DFT results

formula, space group, system, measured, method, remark, result
(112̄0) NiAs-type CrTe surface, #194, d_slab = 6.0 Å, -, DFT (PBEsol), -, surface energy 0.71 J/m²
PbZnCu₂S₄, #82, "neutral Zn vacancy (V_Zn), supercell of 32 atoms", -, PBE+D3, -, density of states within about 0.4 eV of the Fermi level 0.396 states/eV per atom
Mg₃CaH₈, #71, "Ga substitutional on Mg (Ga_Mg) (site 1 of 2), substituted fraction x = 1/6", -, DFT (PBEsol), doubtful: it relaxed to a cell whose proportions differ from the given one's by over 8%, calculated widest gap near the Fermi level 1.845 eV; calculated gap between filled and empty levels 0.000 eV
In3P2As, P-3m1, -, -, DFT-LDA, -, density of states within about 0.4 eV of the Fermi level 0.475 states/eV per atom
WTi₂N₃, #12, -, -, PET-OMat-S (machine-learned potential), -, volume 9.8 Å³ per atom
cassiterite (SnO₂), -, "neutral Sn vacancy (V_Sn), 24-atom simulation cell, Sn-rich chemical potentials", -, DFT (PBEsol), -, formation energy 12.62 eV
Hf₂SiGe, #47, -, -, DFT-LDA, -, calculated band gap 0.00 eV
(112̄0) NiCoAs₂ surface, #164, d_slab = 3.6 Å, -, DFT (PBE), -, density of states within about 0.2 eV of the Fermi level 0.496 states/eV per atom
Sn4As3, R-3m, "(10-11) surface, 7.0 Å film", -, DFT (PBEsol), -, work function 4.40 eV
zinc blende CdO, -, "neutral Cd self-interstitial (Cdᵢ), supercell of 32 atoms", -, DFT (PBEsol), -, largest shift of a host atom 1.459 Å
GaIn₃P₂As₂, #1, "Cd substitutional on In (Cd_In) (site 2 of 3), substituted fraction x = 1/12", -, DFT (PBE), -, calculated gap between filled and empty levels 0.000 eV
(112̄0) WVZrC₂ surface, #160, d_slab = 9.3 Å, -, DFT (PBEsol), -, surface energy 3.13 J/m²
(100) theta-Al₂O₃ surface, -, d_slab = 5.7 Å, -, WC, -, ionization energy 7.14 eV
GaIn₃Se₃S, #156, "neutral In vacancy (V_In) (next to 1 In and 3 Se), 32-atom supercell, referenced to the pure elements", -, r2SCAN meta-GGA, doubtful: it includes the strain energy of another functional's geometry, formation energy 3.08 eV
AlGaN₂, #166, -, -, DFT (PBE), -, volume 9.1 Å³ per atom
NiCu6, C2/m, -, -, PET-OMat-S (machine-learned potential), -, lowest optical phonon at the zone centre (negative if imaginary) 108.7 cm⁻¹
NiCoSi₄, #166, "neutral Co vacancy (V_Co), supercell of 24 atoms", -, DFT (PBEsol), -, mean outward shift of the defect site's first shell of neighbours -0.044 Å; largest shift of a host atom 0.121 Å
GaAlAsSb, Cm, -, -, PET-OMat-S (machine-learned potential), -, elastic Debye temperature 293.6 K
BiAgPCl, -, "atomically thin sheet, at an in-plane biaxial strain of +1%", -, BLYP, doubtful, electron affinity 3.54 eV
(0001) SnGe surface, #166, H-capped slab of thickness 14.1 Å, -, PBE+D3, -, calculated band gap 0.00 eV
MgZnO2, P4/mmm, "(110) surface, 8.5 Å film", "MgZnO2 (alloy, P63mc): band gap 4.5 eV (film)", HSE06 hybrid DFT, -, calculated band gap 2.87 eV
NiTe₂, #205, "neutral Ni vacancy (V_Ni), supercell of 24 atoms", -, r2SCAN meta-GGA, -, calculated gap between filled and empty levels 0.000 eV
(110) NbTaC₂ surface, #123, d_slab = 6.7 Å, -, DFT (PBE), doubtful, density of states within about 0.2 eV of the Fermi level 0.406 states/eV per atom
GaIn₂N₃, #6, "neutral Ga self-interstitial (Gaᵢ), 24-atom supercell, referenced to the pure elements", -, vdW-DF-C09, doubtful: it includes the strain energy of another functional's geometry, formation energy 5.55 eV